First-principles data

| formula | symmetry | case | theory | remark | result | experiment |
|---|---|---|---|---|---|---|
| PbK$_{2}$GeBr$_{6}$ | R3, rhombohedral | 3 GPa | PBEsol | without LO-TO splitting | highest phonon wavenumber at q = 0 (without LO–TO splitting) 178 cm^-1 | - |
| TiGe$_{2}$ (titanium digermanide) | Fddd, orthorhombic | lattice fixed to that of TiSi$_{2}$ | HSE06 | - | density of states N(E) averaged over approximately E$_{F}$ ± 0.2 eV 0.246 states/eV per atom | - |
| PbCa$_{3}$S$_{4}$ | P4/mmm, tetragonal | 2 GPa | DD-RSH-CAM | - | calculated direct band gap 1.792 eV | - |
| Nb$_{2}$Hf$_{2}$CN | Cmmm, orthorhombic | lattice fixed to that of Hf$_{2}$Zr$_{2}$CN | PBEsol+DMFT | - | highest long-lived on-site d-electron moment in the paramagnetic (PM) phase 0.129 μB; instantaneous d-shell moment (maximum over sites) 1.726 μB; mass enhancement m*/m 1.092 | - |
| ordered Sn$_{0.5}$Ge$_{0.25}$Si$_{0.25}$ | Fmm2, orthorhombic | (100) biaxial strain, ε = -0.5% | LDA | - | density of states N(E) averaged over approximately E$_{F}$ ± 0.2 eV 0.120 states/eV per atom | - |
| AuNbTi$_{2}$ | P4/mmm, tetragonal | lattice fixed to that of Zr$_{2}$NbAu | PBEsol | - | density of states N(E) averaged over approximately E$_{F}$ ± 0.2 eV 1.280 states/eV per atom; ⟨v$_{F}$⟩ 2.830 10⁵ m/s | - |
| ZrVCu2Ge4 | P4mm | on the lattice of NbVCu2Ge4 | OFR2 | - | density of states N(E) averaged over approximately E$_{F}$ ± 0.2 eV 0.250 states/eV per atom | - |
| Pt$_{5}$Zn | C2/m, monoclinic | - | HSE06 | without LO-TO splitting | highest phonon wavenumber at q = 0 (without LO–TO splitting) 197 cm^-1 | - |
| AlS (aluminum monosulfide) | R$\bar{3}$m, rhombohedral | - | HSE06 | - | calculated direct band gap 3.317 eV | - |
| MoWTaHf | Cmm2, orthorhombic | - | HSE06 | - | calculated band gap 0.00 eV | - |
| BiSr$_{2}$SbO$_{6}$ | R$\bar{3}$, rhombohedral | - | HSE06 | - | wavenumber of the lowest-lying optical phonon at the Brillouin zone centre (negative if imaginary) 72.28 cm^-1 | - |
| Sn$_{2}$SiN$_{4}$ | P2$_{1}$/m, monoclinic | - | LDA | - | harmonic average of the effective mass of holes over crystal directions 1.330 m0 | - |
| NaS (sodium disulfide) | P$\bar{1}$, triclinic | lattice fixed to that of NaSe | PBEsol | without LO-TO splitting | highest phonon wavenumber at q = 0 (without LO–TO splitting) 427 cm^-1 | unstrained NaS (P63/mmc): highest zone-centre phonon 450 cm⁻¹ (powder, Raman) |
| Ca$_{2}$BaO$_{3}$ | Immm, orthorhombic | - | HLE17 | doubtful | electron effective mass m* 0.62 m0 | - |
| AgBGeO$_{4}$ | I$\bar{4}$, tetragonal | - | PET-OMAD-S (machine-learned potential) | - | V/N 11.5 Å^3/atom | - |
| Ga$_{3}$AuLa | I4mm, tetragonal | lattice fixed to that of LaNiGa$_{3}$ | LAK | - | density of states N(E) averaged over approximately E$_{F}$ ± 0.2 eV 0.252 states/eV per atom | - |
| ZnFeY$_{2}$C | P4/mmm, tetragonal | - | r2SCAN | - | density of states N(E) averaged over approximately E$_{F}$ ± 0.4 eV 0.440 states/eV per atom | - |
| H$_{2}$InI$_{2}$Br$_{3}$ | P1, triclinic | - | PBEsol+D3(BJ) | - | harmonic average of the effective mass of holes over crystal directions 0.799 m0; ΔE$_{mix}$ vs. P1 H$_{2}$InI$_{5}$ and P1 H$_{2}$InBr$_{5}$ 14.79 meV per atom | - |
| Zn$_{2}$HfMg | Fm$\bar{3}$m, cubic | - | HSE12 | - | calculated band gap 0.00 eV | - |
| CuBiSe2 | R3m | - | PET-OMat-S (machine-learned potential) | - | second-order elastic constant C$_{11}$ 71.33 GPa; second-order elastic constant C$_{12}$ 33.02 GPa; second-order elastic constant C$_{13}$ 2.37 GPa; second-order elastic constant C$_{33}$ 5.42 GPa; second-order elastic constant C$_{44}$ -0.12 GPa | - |
| CdMg$_{2}$P$_{2}$ | P3m1, trigonal | - | r2SCAN | without LO-TO splitting | highest phonon wavenumber at q = 0 (without LO–TO splitting) 318 cm^-1 | - |
| LaAcK$_{2}$Se$_{4}$ | P2/m, monoclinic | - | r2SCAN | - | average nearest-neighbor distance at the 6-coordinate Se site 3.234 Å | - |
| CrO$_{2}$ (chromium dioxide) | Fm$\bar{3}$m, cubic | lattice fixed to that of WO$_{2}$ | HSE06 | - | wavenumber of the lowest-lying optical phonon at the Brillouin zone centre (negative if imaginary) 218.7 cm^-1 | - |
| RbGaH4 | F-43m | +1% biaxial strain in the (111) plane, other dimensions held | r2SCAN | - | calculated direct band gap 5.378 eV | - |